DFT results

According to optB88-vdW, a (100)-oriented SrMn2C2 surface in I4/mmm (5.3 Å thick) has a magnetization M of 0.56 μB per atom. According to DFT (LDA), a (100)-oriented InGaSSe surface in Pmn2_1 (7.7 Å thick) has a surface energy γ of 0.56 J m-2. At the rev-vdW-DF2 level, In substituting for Al (next to 6 Al, 6 Ni and 2 Pt) in PtNi2Al3 in Pmmm (1 in 12) shows a DOS near EF (about ±0.4 eV) of 0.413 states/eV per atom. At the DFT (r2SCAN) level, a (0001)-oriented Ni2Sn3 surface in R-3c (10.9 Å thick) shows a DOS near EF (about ±0.2 eV) of 0.596 states/eV per atom. At the N12 level, a neutral Co vacancy in L10 CoNi in P4/mmm (32-atom cell) shows a DOS near EF (about ±0.4 eV) of 1.248 states/eV per atom, a spin polarization P close to the Fermi level of -67.89 %, a net spin magnetic moment per cell of 33.25 Bohr magnetons and a maximum local spin moment of 1.630 Bohr magnetons. According to BEEF-vdW, a (101)-oriented IrNiCu4 surface in P4/mmm (10.1 Å thick) has an E_vac − EF of 4.92 eV. At the hybrid DFT (HSE06) level, a substitutional S impurity at the Br site in Cs2OsCl5Br in I4mm (substituted fraction x = 1/4) shows a net spin magnetic moment per cell of 9 Bohr magnetons and a maximum local spin moment of 1.798 Bohr magnetons. Experiment gives GeI2 (P-6m2) a volume of 32.94 Å³/atom (diffraction). At the rVV10 level, GeI2 in R-3m shows a cell volume per atom of 36.5 A^3/atom.